{"formula": "graphite (C)", "sg": "P63/mmc", "case": "+3% biaxial strain in the (0001) plane", "xc": "GFN1-xTB (tight binding)", "lowest zone-center optical phonon frequency (negative if imaginary) [cm^-1]": 12.14}
{"formula": "Re₂CoGa", "sg": "Fm-3m", "xc": "DFT-PBEsol", "calculated density [g/cm^3]": 15.83, "average nearest-neighbor distance [angstrom]": 2.575, "a [angstrom]": 5.946, "mean Re-site bond distance (CN = 8) [angstrom]": 2.575}
{"formula": "δ2-molybdenum mononitride", "case": "-0.5% uniaxial strain along [0001]", "xc": "MACE-MPA-0 (machine-learned potential)", "volume per atom [Å³/atom]": 10.3, "expt.": "unstrained MoN (P63mc): volume 10.01 Å³/atom (diffraction)"}
{"formula": "CdZnTe₂", "sg": "Pmn2₁", "xc": "DFT-PBE", "calculated density [g/cm^3]": 5.478, "average nearest-neighbor distance [angstrom]": 2.724, "a [angstrom]": 4.506, "lattice parameter b [angstrom]": 7.873, "lattice parameter c [angstrom]": 7.399, "mean Te-site bond distance (CN = 4) [angstrom]": 2.776}
{"formula": "Cd₂Hg₃ZnTe₆", "sg": "P3m1", "case": "P3m1 order with 40% unlike pairs", "xc": "Stillinger-Weber (force field)", "relative energy taking the P3m1 atomic ordering with 20% unlike-species pairs as zero [meV/atom]": 0.021}
{"formula": "WCo2Al", "sg": "P4/mmm", "xc": "MACE-MPA-0 (machine-learned potential)", "remark": "without LO-TO splitting", "maximum zone-center phonon frequency (no LO-TO splitting) [cm^-1]": 319}
{"formula": "TiYLu₂O₆", "sg": "R32", "xc": "SevenNet-l3i5+D3(BJ) (machine-learned potential)", "volume per atom [Å³/atom]": 13.4}
{"formula": "Pb2TeS", "sg": "R-3m", "xc": "mBJ", "theoretical bandgap energy [eV]": 0.98}
{"formula": "IrAl₃", "sg": "Pmm2", "xc": "DFT-PBE", "isotropic aggregate V_S [km/s]": 2.325, "Debye temperature from elastic wave velocities [K]": 319.0}
{"formula": "Mg₂Zn₅O₇", "sg": "R3m", "case": "at 16 GPa", "xc": "DFT-HSE06", "theoretical min. direct gap [eV]": 2.901}
{"formula": "manganese monotelluride", "sg": "Fm-3m", "xc": "DFT-PBEsol", "remark": "not the ground state", "elastic stiffness c12 [GPa]": 13.55, "elastic stiffness c44 [GPa]": 21.70, "max. atomic spin moment m_s [Bohr magnetons]": 3.935, "ν_VRH": 0.242, "longitudinal sound velocity v_l (polycrystalline) [km/s]": 3.738, "isotropic aggregate V_S [km/s]": 2.180, "expt.": "MnTe (hexagonal NiAs type, P63/mmc): ordered moment 4.8 μB (for Mn, neutron diffraction); MnTe (hexagonal, P63/mmc): longitudinal speed of sound 3.32 km/s (306 K, in 40 kOe magnetic field), transverse speed of sound 1.83 km/s (81 K, in 40 kOe magnetic field)"}
{"formula": "WSeTe", "case": "sheet", "xc": "DFT-HSE06", "remark": "doubtful", "ionization potential [eV]": 4.94}
{"formula": "carborundum", "sg": "Imm2", "xc": "AM05", "density of electronic states g(E) within roughly 0.2 eV on either side of the Fermi level [states/eV per atom]": 0.126}
{"formula": "Sc₂LuAlO₆", "sg": "P-6m2", "xc": "DFT-PBEsol", "average electron effective mass [m0]": 0.59}
{"formula": "Ga5ScN6", "sg": "R3", "xc": "MACE-MPA-0+D3(BJ) (machine-learned potential)", "shear modulus (VRH average) [GPa]": 84.57, "isotropic Young's modulus in the Voigt–Reuss–Hill (VRH) scheme [GPa]": 216.1, "elastic stiffness c11 [GPa]": 290.6, "elastic stiffness c12 [GPa]": 121.4, "elastic stiffness c13 [GPa]": 84.78, "elastic stiffness c33 [GPa]": 297.6}
{"formula": "silver tantalate", "sg": "R3c", "xc": "MACE-MPA-0+D3(BJ) (machine-learned potential)", "formation energy [eV atom⁻¹]": -2.17}